Simulation summary

When Pd substituting for Cu in Cu2MnSiSe4 (Pmn21) (1 in 8) is calculated with TASK, the net spin magnetisation per cell is 19 μ_B and the highest spin moment of any atom is 4.531 μ_B.

We ran PBEsol on the neutral O vacancy (VO) (next to 1 Hf and 2 Mo) in HfMoO4 (#65) (24-atom cell) and found that its electronic DOS in a window of about ±0.4 eV centered on the Fermi energy is 0.420 states/eV per atom, its electron spin polarization in an energy window around EF is 75.52 %, its net spin magnetisation per cell is 8 μ_B and its highest spin moment of any atom is 1.206 μ_B.

When NbMnCoGa(110) surface (#216) (6.2 Å film) is calculated with HSE06 (remark: doubtful), the vacuum work function is 4.5 eV.

We ran r2SCAN on Rb2TaCl6 (Fm-3m) and found that its volume is 28 Å3/atom.

When ordered Ta0.625Nb0.375Co (#8) is calculated with HSE06 (remark: doubtful: it includes the strain energy of another functional's geometry), the mixing enthalpy with respect to Cmcm TaCo and Cmcm NbCo is -0.443 meV per atom.

We ran PBEsol on a neutral Ni-on-Zr antisite (NiZr) (6-fold site) in Zr10NiSnSb4 (#5) (32-atom cell, from the pure elements) and found that its ΔEf is 1.4 eV.

When Ni replacing Cu (NiCu) (next to 6 Cu and 6 Ti) in TiCuAl2 (#166) (1 in 8) is calculated with HISS (remark: doubtful: the average over energy may be far from the value at the Fermi level itself, and can even change the other way), the electronic DOS in a window of about ±0.4 eV centered on the Fermi energy is 0.531 states/eV per atom.

We ran PET-OMAD-S (machine-learned potential) on ordered Zr2AuZn0.25Hg0.75 (#71) and found that its volume is 19 Å3/atom.

When AgCu19 (P-1) is calculated with HSE06, the electronic DOS in a window of about ±0.4 eV centered on the Fermi energy is 0.228 states/eV per atom.

When a neutral Ge vacancy (site 4 of 4) in SnSi2Ge3 (P-4m2) (24-atom cell, from the pure elements) is calculated with r2SCAN (remark: doubtful), the ΔEf is 1.4 eV.

When HfZrCS (#160) is calculated with MACE-MPA-0 (machine-learned potential), the C44 is 95.76 GPa, the isotropic Poisson ratio (VRH) is 0.249, the polycrystalline longitudinal sound velocity is 6.079 km s⁻¹, the polycrystalline transverse sound velocity is 3.512 km s⁻¹ and the Debye temperature (elastic) is 467.0 K.

We ran r2SCAN+rVV10 on Hf6Zn7 (#166) and found that its electronic DOS in a window of about ±0.4 eV centered on the Fermi energy is 0.784 states/eV per atom.

When ordered ScTi3As1.5P0.5 (#38) is calculated with r2SCAN, the E_form is -1.1 eV atom⁻¹.

When Y3PdAg2(110) surface (#123) (5.0 Å film) is calculated with HSE06, the electronic DOS in a window of about ±0.2 eV centered on the Fermi energy is 0.729 states/eV per atom.

When a sheet of MoVTe4 (Cm) (2 layers) is calculated with r2SCAN+D3(BJ), the cleaving energy is 0.6 J m⁻².

We ran HSE06 on Lu4Hf3O12 (#2) and found that its calculated widest band gap in the vicinity of the Fermi level is 6.178 eV and its calculated energy gap between occupied and unoccupied states is 6.178 eV.

When a neutral Pd-on-Si antisite (PdSi) (5-fold site) in ZrPd2Si2 (#36) (30-atom cell, from the pure elements) is calculated with PBEsol, the ΔEf is 1.8 eV.

We ran PBEsol on a (11-20) film of BaAuGe (about 9 Å thick (on the ordered crystal's own axes), with Ca for the outermost Ba) and found that its electronic DOS in a window of about ±0.2 eV centered on the Fermi energy is 0.864 states/eV per atom.

We ran HSEsol on the (001) surface of NiWO4 (P21/c) (10.0 Å film) and found that its calculated Eg is 3.2 eV. When NiWO4 (P2/c) is measured, the optical gap is 3.0 eV (from a Tauc plot that assumes an indirect gap, at room temperature, by optical absorption, on a platelet of compacted powder).

We ran HSE06 on N replacing C (NC) in Ni6In2C (#123) (1 in 4) and found that its electronic DOS in a window of about ±0.4 eV centered on the Fermi energy is 0.433 states/eV per atom.

We ran vdW-DF2 on the neutral Te vacancy (VTe) in CsBiSTe (#160) (28-atom cell, from the pure elements) and found that its ΔEf is 1.6 eV.

When MgCd4Se2Te3 (Cm) is calculated with PBEsol, the effective mass of electrons is 0.08 m0.

When IrNi3CuAl5 (#99) is calculated with r2SCAN, the volume is 12 Å3/atom.

When a neutral S-on-Se antisite (SSe) in CdAl2S3Se (#1) (35-atom cell, from the pure elements) is calculated with N12 (remark: doubtful: it includes the strain energy of another functional's geometry), the ΔEf is -0.3 eV.

We ran MEAM (force field) on Co2Ni3 (R-3m) and found that its volume is 11 Å3/atom.

When the (110) surface of LaCoC2 (Amm2) (11.8 Å film) is calculated with r2SCAN, the electron affinity χ is 2.8 eV.

When the neutral In vacancy (VIn) in ordered Sc2In0.5Ga0.5N (#187) (32-atom cell) is calculated with r2SCAN, the average outward displacement of the defect's nearest neighbors is 0.006 angstrom and the displacement d_max of the most displaced host atom is 0.114 angstrom.

When the neutral O vacancy (VO) in AcScO3 (#167) (40-atom cell) is calculated with HSE06, the calculated widest band gap in the vicinity of the Fermi level is 3.158 eV and the calculated energy gap between occupied and unoccupied states is 2.102 eV.

When the neutral Y vacancy (VY) in rock-salt YSe (32-atom cell) is calculated with r2SCAN, the average outward displacement of the defect's nearest neighbors is -0.034 angstrom and the displacement d_max of the most displaced host atom is 0.034 angstrom.

We ran r2SCAN on the neutral Au vacancy (VAu) (next to 6 Au, 4 Cu and 2 Ga) in Au6Cu3Ga2 (#2) (33-atom cell, from the pure elements) and found that its ΔEf is 0.3 eV.

When TaNi5 (#65) is calculated with PBEsol, the volume is 11 Å3/atom.

We ran PBEsol on the neutral S vacancy (VS) in CuSn2SeS3 (#166) (28-atom cell) and found that its electronic DOS in a window of about ±0.4 eV centered on the Fermi energy is 0.292 states/eV per atom.